Calculated properties

formula	symmetry	system	experiment	functional	remark	V/N [Å³ per atom]
SnAlAgS4	C2	-	-	DFT-r2SCAN	-	23.9
Sc4InGaN2	P-6m2	-	-	DFT-PBEsol	-	16.1
ordered Sn0.25Ge0.75Se0.75Te0.25	Amm2	+2% biaxial strain in the (100) plane	-	DFT-PBEsol	-	24.7
KAsSe3	Immm	-	-	DFT-PBEsol	-	29.0
ordered Li0.5Na0.5BiTe2	Imma	Imma order with 46% unlike pairs	-	DFT-PBEsol	-	30.3
V2Mn2O7	C2/c	-	V2Mn2O7 (C2/m): volume = 12.85 Å³/atom (diffraction)	DFT-PBEsol	-	13.4
TiW3Zr2C6	P4mm	+1% biaxial strain in the (100) plane	-	PET-OMat-S (machine-learned potential)	-	11.4
PbPdMgLi	F-43m	-	-	MACE-MPA-0 (machine-learned potential)	-	18.3
Ni7Ag2Ru3	P3m1	-	-	DFT-PBEsol	-	12.3
VZr2SSe5	P3m1	-	-	rev-vdW-DF2	-	22.8
ordered Si3.5Ge0.5C3	R3m	at 1 GPa	-	DFT (LDA)	-	11.5
Al2PdPt3Y2	P3m1	-0.5% uniaxial strain along [0001]	-	DFT-PBEsol	-	18.2
Mg3BaO4	Cmmm	-	-	vdW-DF2	-	13.5
TaVMg2N4	P2/m	-	-	DFT-PBEsol	-	9.8
ordered GeSe0.25Te0.75	Pmc2_1	-1.5% biaxial strain in the (001) plane	-	rev-vdW-DF2	-	25.7
AlAsSSe3	P1	-	-	PET-MAD-S 1.6 (machine-learned potential)	-	26.9
Hg5CdS2Te4	P3m1	-	-	Stillinger-Weber (force field)	-	30.6
Zn2Cd2S3Se	P4/mmm	-	-	DFT-PBEsol	-	18.6
ordered Cd0.5Zn0.5S	P3m1	-1% biaxial strain in the (0001) plane	-	DFT-PBEsol	-	21.7
MnFe3PdNi5	Pmm2	-	-	DFT-r2SCAN	doubtful: it relaxed to a cell whose proportions differ from the given one's by over 8%	11.8
Zn2Ta2C	R-3m	-	-	DFT-r2SCAN	-	14.5
Sc3GaAl4N8	Cm	-	-	DFT-HSE06	-	11.9
ordered Ca2IrNiAl0.5Ga0.5	C2	-	-	DFT-PBEsol	-	19.4
Cu2NiAl3	P4mm	-	-	DFT-r2SCAN	-	12.6